Calculated properties

compound	space group	theory	compression modulus [GPa]	experiment
ZnCd3Se2STe	Pm	Stillinger-Weber (force field)	57	-
InAlS3 (indium aluminum sulfide)	R3c	DFT (PBE)	81	-
Y2AlSnSi2	C2/m	PET-OMat-S (machine-learned potential)	75	-
Si6GeCSn4	C2	PET-OMAD-S (machine-learned potential)	74	-
SnMg2GeN4	Pc	PET-OMat-S (machine-learned potential)	128	-
Cs2PbGeCl6	Fm-3m	SevenNet-0+D3(BJ) (machine-learned potential)	27	-
Al5P4As	R3m	SevenNet-l3i5 (machine-learned potential)	83	-
SiGe3	P-4m2	Tersoff (force field)	81	-
chalcopyrite ZnSiP2	I-42d	MACE-MPA-0 (machine-learned potential)	92	bulk modulus 97.5 GPa (powder)
Mg4S3Te	Amm2	DFT (PBE)	48	-
TaWSi4 (tantalum tungsten silicide)	P-1	PET-MAD-S 1.6 (machine-learned potential)	171	-
Sr2HfSnO6	C2/m	DFT (LDA)	175	-
TaNS	P4/nmm	PET-OMat-S (machine-learned potential)	201	-
In4B2As5P	P1	PET-OMAD-S (machine-learned potential)	71	-
galena (PbS)	Fm-3m	DFT (PBEsol)	59	bulk modulus 52 GPa
CdZnCl4	C2/m	PET-OMat-S+D3(BJ) (machine-learned potential)	22	-
Ta5NbN6	P-62m	MACE-MPA-0 (machine-learned potential)	353	-
TaNbMo3	R3m	PET-OMat-S (machine-learned potential)	225	-
YLuAl2O6 (yttrium lutetium aluminum oxide)	R3	DFT (PBEsol)	185	-
BiSb3Se2S4	Cm	PET-OMAD-S+D3(BJ) (machine-learned potential)	47	-
Sc4O3Se2S	C2	SevenNet-l3i5 (machine-learned potential)	97	-
Ti2GeO6	C2	MACE-MPA-0 (machine-learned potential)	19	-
Nb3C2I	P-3m1	PET-OMAD-S (machine-learned potential)	176	-
B6N3AsP2	P31m	DFT (PBE)	203	-